Computed values

According to optB86b-vdW, AuGa2 (space group Fm-3m) has a unit-cell parameter a of 6.164 Å. Experimentally, it has a = 6.06 Å (C1 (fluorite or antifluorite type)).

According to DFT (PBEsol), rutile MgF2 (space group P42/mnm) has a volume of 11.0 Å^3/atom. Experimentally, it has a volume of 10.87 Å³/atom (diffraction).

At the PET-OMat (a learned potential that was trained on PBE), at its own relaxed structure and not DFT's level, sigma-Ta2Al (space group P42/mnm) shows an E_form of -0.24 eV per atom. Experimentally, Ta2Al (P42/mnm) has a formation enthalpy of -34.2 kJ/mol (298 K, Knudsen effusion mass spectrometry).

At the DFT (PBE) level, In2Te3 (space group Imm2) shows a volume of 38.2 Å^3/atom. When In2Te3 (F-43m) is measured, the volume is 35.18 Å³/atom (diffraction).

According to HSE06 with spin-orbit coupling, γ-WO3 (on the r2SCAN structure) has a calculated Eg^dir of 2.85 eV. Experiment gives WO3 (P21/c) a smallest direct gap of 3.5 eV (direct optical gap, photoelectrochemical).

According to HSE06+D3, the cadmium oxide CdO (space group Fm-3m) has an optical permittivity ε_opt of 5.11. Measurements on it find an electronic permittivity of 5.4.

At the HSE06 with spin-orbit coupling level, Li2Mo2O5(SeO3)2 (space group Pmn21) (on the r2SCAN structure) shows a calculated Eg^dir of 3.74 eV.

According to r2SCAN-L, Nb2AlC MAX phase has an E_form of -0.56 eV per atom.

According to hybrid DFT (HSE06), hcp Ru has a G (polycrystalline average) of 234 GPa, a Young's modulus (isotropic average) of 578 GPa, an isotropic Poisson ratio ν of 0.238, an elastic constant C11 of 671 GPa, an elastic constant C12 of 210 GPa and an elastic constant C13 of 199 GPa. In the lab, Ru (P63/mmc) shows a shear modulus of 172.6 GPa, a Young's modulus of 414 GPa (annealed), a Poisson's ratio of 0.25 (hcp), a C11 of 576.3 GPa (hexagonal, single crystal, 293 K, ultrasonic), a C12 of 187.4 GPa (hexagonal, single crystal, 293 K, ultrasonic) and a C13 of 168 GPa (hexagonal, single crystal, 298 K).

According to vdW-DF3-opt2, C54 TiSi2 (space group Fddd) has an E_form of -0.56 eV per atom. Experimentally, it has a formation enthalpy of -170.9 kJ/mol (powder, high-temperature calorimetry).

At the DFT (PBE) level, the cesium gadolinium zinc telluride CsGdZnTe3 (space group Cmcm) shows a spin magnetic moment of Gd of 6.90 μ_B.

According to revPBE+D3, rocksalt HfC has a compression modulus of 245 GPa. In experiments on it, the bulk modulus is 241 GPa (298 K).